Simulation summary

DFT-r2SCAN gives Nb2MoZn [P4/mmm] (-2.25% uniaxial strain along [110]) an a of 3.254 angstrom, a lattice constant c of 6.158 angstrom, a mass density of 8.845 g/cm3, a nearest-neighbor distance averaged over all atoms of 2.735 angstrom, a shortest Mo nearest-neighbour distance of 2.728 angstrom and a longest center-to-vertex distance in the Mo coordination polyhedron of 3.254 angstrom.
DFT-HSE06 predicts that LaTiNO2 [I212121] has an a of 5.594 angstrom, a lattice parameter b of 5.603 angstrom, a lattice constant c of 7.750 angstrom, a mass density of 6.364 g/cm3 and a nearest-neighbor distance averaged over all atoms of 2.070 angstrom.
DFT-HSE06 predicts that AlInSc₂N₄ [P4mm] has an a of 3.158 angstrom, a lattice constant c of 8.804 angstrom, a mass density of 5.443 g/cm3 and a nearest-neighbor distance averaged over all atoms of 2.123 angstrom.
DFT-r2SCAN predicts that ZnIr₂V [P4/mmm] (-1% biaxial strain in the (001) plane) has an a of 2.797 angstrom, a lattice constant c of 6.946 angstrom, a mass density of 15.30 g/cm3, a nearest-neighbor distance averaged over all atoms of 2.612 angstrom, a shortest Ir nearest-neighbour distance of 2.591 angstrom and a longest center-to-vertex distance in the Ir coordination polyhedron of 2.797 angstrom.
DFT-r2SCAN predicts that FeMn₃Co₄ [Im-3m] has an a of 5.682 angstrom, a mass density of 8.264 g/cm3 and a nearest-neighbor distance averaged over all atoms of 2.460 angstrom.
DFT-PBEsol gives CsCl-type ZnY (at 0.5 GPa) an a of 3.511 angstrom, a mass density of 5.920 g/cm3, a nearest-neighbor distance averaged over all atoms of 3.041 angstrom, a shortest Zn nearest-neighbour distance of 3.041 angstrom, a longest center-to-vertex distance in the Zn coordination polyhedron of 3.041 angstrom and a relative volume variation of -0.757 %. When ZnY (Pm-3m) at ambient pressure is measured, a = 3.578 Å (diffraction).
DFT-PBEsol gives GeTa₃C₃Sn [Amm2] an a of 3.400 angstrom, a lattice parameter b of 7.405 angstrom, a lattice constant c of 10.53 angstrom, a mass density of 9.650 g/cm3 and a nearest-neighbor distance averaged over all atoms of 2.153 angstrom.
DFT-r2SCAN gives Al₃InSb₄ [P-43m] (at 3 GPa) an a of 6.167 angstrom, a mass density of 4.834 g/cm3, a nearest-neighbor distance averaged over all atoms of 2.657 angstrom, a shortest In nearest-neighbour distance of 2.760 angstrom, a longest center-to-vertex distance in the In coordination polyhedron of 2.760 angstrom and a relative volume variation of -4.948 %.